H2CdO2 (P-3m1, No. 164) / r²SCAN+D3(BJ) / calculated widest gap near the Fermi level 2.245 eV / calculated gap between filled and empty levels 2.245 eV; vs expt.: H2CdO2 (P-3m1): band gap 4.45 eV (nanostructure, 40 nm, optical absorption)
KYS2 (R-3m, No. 166), (11-20) face, thickness t = 6.1 Å / GGA-PBE / electron affinity 2.46 eV
1T-rhodium ditelluride (P-3m1, No. 164), (10-10) face, thickness t = 10.2 Å / PET-OMAD-S (machine-learned potential) / surface energy 0.81 J/m2
LuYO3 (P3m1, No. 156), Lu-site Zr, (0001)-oriented, in-plane biaxial strain of +1%, 1 of 6 sites doped / GGA-PBE (remark: doubtful: the moment doesn't fit the electron count, so bands are partly filled on this k-mesh) / calculated widest gap near the Fermi level 3.786 eV / calculated gap between filled and empty levels 0.000 eV
NaCl-type barium sulfide, (001) face, thickness t = 19.3 Å / GGA-PBE / surface energy 0.31 J/m2
Ga2NAs (P-4m2, No. 115), neutral missing N atom, 32 atoms per supercell, pure elements as reference / GGA-PBE (remark: doubtful) / defect formation energy 0.96 eV
Pb4SnSe5 (I4/mmm, No. 139), (110) face, thickness t = 12.1 Å / GGA-PBEsol / ionization energy 4.25 eV
ZnTe, (10-10) film, about 7 Å thick, with Se for the outermost Te / HSE06@PBE / calculated band gap 2.76 eV
Li2Ga, (010) surface slab, approx. thickness 9 Å, Pd instead of the outermost Li / GGA-PBEsol / density of states within about 0.2 eV of the Fermi level 0.488 states/eV per atom
B2 cobalt aluminide (Pm-3m, No. 221), (110) face, thickness t = 6.0 Å / r²SCAN / density of states within about 0.2 eV of the Fermi level 0.770 states/eV per atom
Ge (P43212), (001) surface, 7.1 Å film, hydrogen-capped / GGA-PBE / calculated band gap 1.44 eV
PtPdSe2TeS, sheet / MS2 (remark: doubtful) / electron affinity 3.85 eV
Al5P2As2Sb (Imm2, No. 44) / PET-OMat-S (machine-learned potential) / volume 23.6 Å³/atom
titanium nitride, (001) face, thickness t = 10.5 Å / PET-MAD-S 1.6 (machine-learned potential) / surface energy 1.32 J/m2
rhombohedral chromium(III) sulfide (R-3, No. 148) / GGA-PBE / largest spin moment on one atom 2.809 μB; vs expt.: ordered moment 1.36 μB (β, for Cr, 4.2 K, Cr II site)
ordered Si0.375Ge0.625 (P-43m, No. 215) / GGA-PBE / shear modulus (Hill average) 52.70 GPa / Young's modulus (Hill average) 126.6 GPa / energy of mixing from Si and Ge in the Fd-3m structure 29.18 meV/atom / Poisson's ratio (Hill average) 0.201 / Vickers hardness (empirical estimate) 7.958 GPa / longitudinal speed of sound in a polycrystal 5.855 km/s